Computed values

Compound	Symmetry	System	Method	Remark	Result	expt.
HfTi2V2N5	R3m	(0001) plane strained biaxially by +1.6%, remaining dimensions unchanged	DFT (PBE)	-	mean nearest-neighbor separation 2.142 Å; minimum first-shell distance around V 2.101 Å; first-shell V bond distance (max.) 2.144 Å	-
cubic silver(I) oxide	Pn-3m	-	PET-OMat-S (machine-learned potential)	-	minimum optical phonon frequency ω_min at the Γ point (imaginary modes negative) 29.78 cm-1	-
lanthanum dititanate pyrochlore	-	+2% equibiaxial strain in (110)	r2SCAN meta-GGA	-	mean atomic volume 13 Å3/atom	unstrained La2Ti2O7 (P21): volume = 12.65 Å³/atom (diffraction)
SnSi5	Cmc2_1	-	DFT (PBE)	-	mean atomic volume 24 Å3/atom	-
lead hafnate	I4/m	-	MACE-MPA-0 (machine-learned potential)	-	energy per atom referenced to the Pm-3m structure 11.84 meV/atom	-
InGaSSe	P3m1	(0001) plane strained biaxially by +3%, remaining dimensions unchanged	PBE+D3(BJ)	-	harmonic mean of the directional hole effective masses 0.185 m₀; strain energy 13.36 meV/atom; direction-averaged in-plane stress σip (positive for tension) 2.823 GPa	-
Cu2CdGeO4	P-3m1	-	DFT (PBE)	-	formation enthalpy -0.7 eV/atom	-
Hf2SnGeO8	Cmmm	+1.5% equibiaxial strain in (010)	r2SCAN meta-GGA	-	average electron effective mass 0.34 m₀	-
shandite-type Co3Sn2S2	-	-0.5% equibiaxial strain in (0001)	PBE+rVV10L+U	-	largest single-site spin moment (m_max) 1.158 Bohr magnetons	unstrained Co3Sn2S2 (rhombohedral shandite, R-3m): ordered moment = 0.3 μB (for Co, earlier transport measurements as cited)
Pb4SSe2Te	C2/m	+2% uniaxial strain along [010], other dimensions held	DFT (PBE)	-	harmonic mean of the directional hole effective masses 0.125 m₀; strain energy 2.977 meV/atom; axial stress under uniaxial loading (tensile positive) 1.522 GPa	-
SnSi2O6	C2	+1% uniaxial deformation along [100]	DFT (PBE)	-	strain energy 0.090 meV/atom; axial stress under uniaxial loading (tensile positive) 0.412 GPa	-
RbMgHBr2	Pmmm	-	MACE-MPA-0 (machine-learned potential)	-	mean atomic volume 25 Å3/atom	-
Cd2Mg2S3Se	P3m1	-	DFT (PBEsol)	-	mean atomic volume 25 Å3/atom	-
MgSnO2	P4mm	-	r2SCAN+rVV10	-	harmonic mean of the directional hole effective masses 1.677 m₀	-
PbSi3C2Ge2	P3m1	-	DFT-LDA	doubtful: it includes the strain energy of another functional's geometry	formation enthalpy 0.2 eV/atom	-
TiSnSe4	Imma	-	r2SCAN meta-GGA	-	mean atomic volume 25 Å3/atom	-
ordered AlP0.5As0.5	P3m1	strained +2.4% in shear between [0001] and [1-100]	PBEsol+D3(BJ)-ATM	doubtful	average electron effective mass 0.35 m₀	-
Sb2S3	C2/m	-	LAK	-	calculated direct gap Eg,dir 1.407 eV	Sb2S3 (Pnma): smallest direct gap = 1.72 eV (single crystal, direct, optical absorption)
NbWAl10	P312	-	DFT (PBE)	-	unit-cell edge length a 4.956 Å; unit-cell parameter c 8.978 Å; mass per unit volume 4.752 g/cm^3; mean nearest-neighbor separation 2.774 Å; minimum first-shell distance around Nb 2.806 Å; first-shell Nb bond distance (max.) 2.862 Å	-
diopside (calcium magnesium metasilicate)	-	-	DFT (PBEsol)	-	mean atomic volume 11 Å3/atom	volume = 10.97 Å³/atom (diffraction)
CaLaTa2O6	Fm-3m	-	revPBE	-	density of states within about 0.2 eV of the Fermi energy 0.340 states/eV per atom	-
zinc-blende gallium antimonide	-	+1.6% equibiaxial strain in (110)	DFT-LDA	without LO-TO splitting	top zone-centre optical mode 222 cm-1	unstrained GaSb (zinc blende, F-43m): highest zone-centre phonon = 225.6 cm⁻¹ (Raman scattering)
ZB indium phosphide	-	+0.75% uniaxial deformation along [110]	GW (G0W0@LDA)	-	calculated direct gap Eg,dir 1.119 eV	unstrained InP (sphalerite, F-43m): band gap = 1.35 eV (at Γ)
MnCoSSe	-	freestanding sheet	r2SCAN meta-GGA	-	density of states within about 0.2 eV of the Fermi energy 0.544 states/eV per atom	-
In2GaAlP4	P-4m2	-	r2SCAN meta-GGA	-	average electron effective mass 0.15 m₀	-
SnGeSSe	Pm	+1.5% equibiaxial strain in (001)	DFT-LDA	-	calculated Eg 0.8 eV	-
V2CO	R-3m	at 1.5 GPa	DFT-LDA	-	DOS at the Fermi level 0.495 states/eV per atom; avg. Fermi velocity vF 4.466 10⁵ m/s	-
Ta5Al2C3	R-3m	-	PET-OMat-S (machine-learned potential)	-	compression modulus 205 GPa	-
KScAg4O4	I-4m2	P = 20 GPa	mBJ	-	harmonic mean of the directional hole effective masses 1.605 m₀	-
In2NAs	R3m	+2% uniaxial deformation along [0001]	DFT-LDA	-	calculated Eg 0.0 eV	-
LaFeTlO4	Cmme	-	PBE+U	-	formation enthalpy -2.2 eV/atom	-
BaPbZr2O6	Cm	-0.75% biaxial strain in the (100) plane	DFT (PBEsol)	-	average electron effective mass 0.61 m₀	-